{"formula": "NiRhAl2", "sg": "I-4m2", "xc": "DFT (PBEsol)", "lowest optical-branch frequency at the BZ center (negative for an imaginary mode) [cm⁻¹]": 154.3}
{"formula": "Sn4PbGeSi2", "sg": "I-4", "xc": "HISS", "enthalpy of mixing ΔH_mix from the I-42d end members Sn2GeSi and Sn2PbSi [meV per atom]": 15.66}
{"formula": "1T-ZrTe2", "case": "+1.5% uniaxial strain along [1-100]", "xc": "r²SCAN+D3(BJ)", "cell volume per atom [Å³/atom]": 31.0}
{"formula": "Li2MgCdAs2", "sg": "P-4m2", "xc": "LAK", "heat of formation [eV per atom]": -0.67}
{"formula": "VMoSi", "sg": "Ima2", "xc": "TPSS", "N(E) within ~0.2 eV of EF [states/eV per atom]": 0.921}
{"formula": "cinnabar-type HgO", "case": "+2.4% uniaxial strain along [0001], other dimensions held", "xc": "rVV10", "lowest optical-branch frequency at the BZ center (negative for an imaginary mode) [cm⁻¹]": 34.59}
{"formula": "Zr2S3Te", "sg": "Pm", "xc": "rVV10", "bulk modulus K [GPa]": 32}
{"formula": "WIn2BiO8", "sg": "Cmmm", "xc": "PET-MAD-S 1.6 (machine-learned potential)", "isotropic shear modulus μ (Hill approximation) [GPa]": 73.95, "Young's modulus E in the Hill approximation [GPa]": 194.3, "polycrystalline Poisson's ratio ν (Hill average)": 0.314, "vL (polycrystal) [km s⁻¹]": 5.835, "vt (polycrystal) [km s⁻¹]": 3.041, "Debye temperature (elastic) [K]": 431.0}
{"formula": "CO2", "sg": "R-3m", "case": "at 3 GPa", "xc": "PBEsol+D3(BJ)", "remark": "without LO-TO splitting", "maximum zone-center phonon frequency (no LO-TO splitting) [cm⁻¹]": 2312, "lab value": "CO2 (alpha-CO2 (cubic), Pa-3): highest zone-centre phonon = 2344 cm⁻¹ (film, 65 K, infrared transmission spectroscopy)"}
{"formula": "Sn4MgS5", "sg": "R-3m", "case": "on the lattice of Pb4MgS5", "xc": "DFT (r2SCAN)", "N(E) within ~0.2 eV of EF [states/eV per atom]": 0.018}
{"formula": "YCu5As", "sg": "P4/mmm", "xc": "DFT (PBEsol)", "heat of formation [eV per atom]": 0.11}
{"formula": "PbSn2HgTe4", "sg": "P2/m", "xc": "DFT (r2SCAN)", "a-axis length [Å]": 7.781, "lattice constant b [Å]": 4.472, "length of lattice vector c [Å]": 7.815, "ρ [g/cc]": 7.523, "average distance from each atom to its closest neighbor [Å]": 3.142, "angle between the a and c axes of the conventional cell [degrees]": 110.3}
{"formula": "Co2MoSi3", "sg": "P-4m2", "xc": "LDA (VWN)", "N(E) within ~0.2 eV of EF [states/eV per atom]": 0.059}
{"formula": "PdAu2Ga", "sg": "Fmmm", "xc": "hybrid DFT (HSE06)", "bulk modulus K [GPa]": 138}
{"formula": "Ag2Mg2In2TeSe5", "sg": "P1", "xc": "DFT (PBEsol)", "remark": "without LO-TO splitting", "maximum zone-center phonon frequency (no LO-TO splitting) [cm⁻¹]": 291}
{"formula": "NbIr", "sg": "P4/mmm", "xc": "DFT (r2SCAN)", "remark": "without LO-TO splitting", "maximum zone-center phonon frequency (no LO-TO splitting) [cm⁻¹]": 204}
{"formula": "Sn3SeS5", "sg": "P3m1", "case": "+1.5% biaxial strain in the (0001) plane", "xc": "HSE06+D3(BJ)", "cell volume per atom [Å³/atom]": 22.6}
{"formula": "CuPN2", "sg": "I-42d", "case": "+0.75% uniaxial strain along [110]", "xc": "hybrid DFT (HSE06)", "computed Eg^dir [eV]": 3.689}
{"formula": "CaLa2VO6", "sg": "R-3", "xc": "DFT (PBEsol)", "magnetization M [Bohr magnetons per atom]": 0.10}
{"formula": "InAl4N5", "sg": "R-3m", "case": "-1.6% biaxial strain in the (0001) plane", "xc": "DFT (PBEsol)", "remark": "without LO-TO splitting", "maximum zone-center phonon frequency (no LO-TO splitting) [cm⁻¹]": 812}
{"formula": "CuHg2GaTe3S", "sg": "Cm", "xc": "DFT (PBEsol)", "isotropic shear modulus μ (Hill approximation) [GPa]": 19.15, "Young's modulus E in the Hill approximation [GPa]": 51.18, "maximum phonon frequency at Γ (simulation cell) [cm⁻¹]": 286.8, "enthalpy of mixing ΔH_mix from the I-42m end members CuHg2GaTe4 and CuHg2GaS4 [meV per atom]": 17.72, "polycrystalline Poisson's ratio ν (Hill average)": 0.336, "vL (polycrystal) [km s⁻¹]": 3.322}
{"formula": "ZnRhIn2", "sg": "P4/mmm", "xc": "SevenNet-0 (machine-learned potential)", "remark": "without LO-TO splitting", "maximum zone-center phonon frequency (no LO-TO splitting) [cm⁻¹]": 162}
{"formula": "AgAlSe2", "sg": "P3m1", "case": "+0.5% uniaxial strain along [1-100]", "xc": "DFT (r2SCAN)", "lowest optical-branch frequency at the BZ center (negative for an imaginary mode) [cm⁻¹]": 40.63}
{"formula": "SrNiBr6", "sg": "R-3m", "xc": "PET-MAD-S 1.6 (machine-learned potential)", "isotropic shear modulus μ (Hill approximation) [GPa]": 7.07, "Young's modulus E in the Hill approximation [GPa]": 18.69, "C11 [GPa]": 15.61, "C12 [GPa]": 11.03, "C13 [GPa]": 18.35, "C33 [GPa]": 71.44}